Calculated properties

- HfSn4S10 [C2/m], two-dimensional structure, 1-layer slab: optB88-vdW (remark: doubtful: the k-mesh, or the interpolation on it, may be too coarse) theoretical minimum direct band gap 1.323 eV
- VCoSi [F-43m], (110) facet, 15.3-Å-thick slab: LDA (remark: doubtful: it includes the strain energy of another functional's geometry) surface energy σ 3.06 J/m²
- Ta2WMoS8 [Pmm2], chlorine substituting for sulfur (next to 1 Mo and 2 Ta), dopant: Cl, 6.25%: r²SCAN+D3(BJ) unit cell dimension a 3.247 Å, b lattice parameter 12.24 Å, cell parameter along the c axis 5.637 Å, avg. dopant–NN distance (3 neighbors) 2.509 Å, change in cell volume per atom -0.188 %
- BiSbTe3 [C2/m], two-dimensional structure, 1-layer slab: HSE06@PBE electron affinity χ 4.04 eV
- TaC (tantalum carbide), (110)-oriented film, thickness of about 8 Å, with substitution of the outermost Ta by W: r2SCAN electronic density of states near the Fermi level (within about 0.2 eV) 0.526 states/eV per atom
- In2GaAlN4 [P3m1], (11-20) facet, 5.1-Å-thick slab: PBE surface energy σ 1.38 J/m²
- rock-salt europium monoxide: PBEsol maximum spin magnetic moment on a single atom 6.516 μB [expt.: ordered moment 6.9 μB (rock salt, for Eu)]
- TaW [Cmmm], (010) facet, 9.2-Å-thick slab: PET-OMAD-S (machine-learned potential) surface energy σ 2.97 J/m²
- In3GaSe3S, two-dimensional structure: r2SCAN (remark: doubtful) electron affinity χ 4.37 eV
- InAlSb2 [P-4m2], sulfur substituting for antimony, sublattice concentration 1/16: PBE unit cell dimension a 4.513 Å, cell parameter along the c axis 6.455 Å, avg. dopant–NN distance (4 neighbors) 2.648 Å, change in cell volume per atom -0.737 %
- CuZr2, (001) film, about 11 Å thick, with Al for the outermost Zr: r2SCAN E_vac − EF 4.05 eV
- MoTe4Br [P-1], chlorine substituting for tellurium (site 3 of 4), sublattice concentration 1/16: HSE06@PBE theoretical E_gap (HOMO-LUMO) 0.688 eV, maximum spin magnetic moment on a single atom 0.267 μB
- K3TaO8 [I-42m], titanium substituting for tantalum, sublattice concentration 1/4: r2SCAN net μ_spin per cell 1 μB, maximum spin magnetic moment on a single atom 0.111 μB
- rhombohedral chromium tribromide: vdW-DF2 maximum spin magnetic moment on a single atom 3.168 μB [expt.: ordered moment 2.74 μB (rhombohedral layered, for Cr, 6 K, neutron powder diffraction)]
- Sr2RuFeO6 [Fm-3m]: PBE (remark: not the ground state) unit cell dimension a 7.889 Å, theoretical density 5.793 g/cm³, average nearest-neighbor distance ⟨dNN⟩ 2.135 Å, avg. distance from Sr to its 12 NNs 2.789 Å
- CdHgTe2 [Pmc21]: r2SCAN unit cell dimension a 4.643 Å, b lattice parameter 8.023 Å, cell parameter along the c axis 7.613 Å, theoretical density 6.654 g/cm³, average nearest-neighbor distance ⟨dNN⟩ 2.841 Å, shortest nearest-neighbor distance 2.838 Å
- Mo2S3Se [P3m1], neutral sulfur vacancy (site 3 of 3), 24-atom supercell: GFN1-xTB (tight binding) (remark: doubtful: it relaxed to a cell whose proportions differ from the given one's by over 8%) theoretical widest DOS gap near the Fermi level EF 0.329 eV, theoretical E_gap (HOMO-LUMO) 0.329 eV [expt.: Mo2S3Se (alloy, P63/mmc): optical gap 1.79 eV (1 layer, photoluminescence)]
- Al3P2As [Cm]: LAK (remark: doubtful) electron band mass 0.34 m_e
- GaAlBi2 [P3m1], neutral aluminum vacancy, supercell size: 36 atoms, reference: pure elements: PBEsol defect formation enthalpy ΔHf 0.86 eV
- rock-salt hafnium nitride [Fm-3m], (110) facet, 12.7-Å-thick slab: r²SCAN+SOC (remark: doubtful: it includes the strain energy of another functional's geometry) surface energy σ 2.86 J/m²
- W2S3Se [Pm], two-dimensional structure, N = 3 layers: HSE06@PBE (remark: doubtful) electron affinity χ 3.88 eV
- Ge2N2O [Cmc21], (010) surface, 11.7 Å film: PBE+D3(BJ) theoretical minimum direct band gap 1.790 eV
- La2WO6 [R-3]: PBE formation energy -2.93 eV/atom [expt.: La2WO6 (phase not stated): formation enthalpy -2807 kJ/mol]
- WSSe [Cm], two-dimensional structure, 1-layer slab: LDA valence band maximum below the vacuum level 5.60 eV